{"compound": "HfZr2NbN4", "space_group": "P-6m2, no. 187", "method": "PET-MAD-S 1.6 (machine-learned potential)", "elastic stiffness coefficient c44 [GPa]": 152.3, "Poisson's ratio (Hill)": 0.205, "polycrystalline longitudinal sound velocity [km/s]": 7.157, "transverse elastic wave velocity in the polycrystal [km/s]": 4.358, "elastic Debye temperature θD [K]": 634.4}
{"compound": "Li2PdGa", "space_group": "F-43m, no. 216", "method": "DFT-PBEsol", "elastic stiffness coefficient c44 [GPa]": 57.52, "Poisson's ratio (Hill)": 0.320}
{"compound": "YAu", "space_group": "Pm-3m", "system": "on the lattice of YCu", "method": "DFT-r2SCAN", "elastic stiffness coefficient c44 [GPa]": 52.68, "direction-averaged Drude plasma frequency [eV]": 5.869, "directionally averaged resistivity–mean free path product [10⁻¹⁶ Ω m²]": 11.26, "Poisson's ratio (Hill)": 0.369, "polycrystalline longitudinal sound velocity [km/s]": 4.210, "transverse elastic wave velocity in the polycrystal [km/s]": 1.915}
{"compound": "W", "space_group": "Im-3m", "method": "DFT-PBEsol", "elastic stiffness coefficient c44 [GPa]": 152.2, "Poisson's ratio (Hill)": 0.293, "polycrystalline longitudinal sound velocity [km/s]": 5.256, "transverse elastic wave velocity in the polycrystal [km/s]": 2.845, "elastic Debye temperature θD [K]": 377.5, "measured": "C44 = 151.4 GPa (bcc, single crystal, 298 K), Poisson's ratio = 0.28 (polycrystal, 295 K), longitudinal speed of sound = 5174 m/s (bcc, 298 K), transverse speed of sound = 2.887 km/s (293 K), Debye temperature = 400 K (compiled low-temperature limit)"}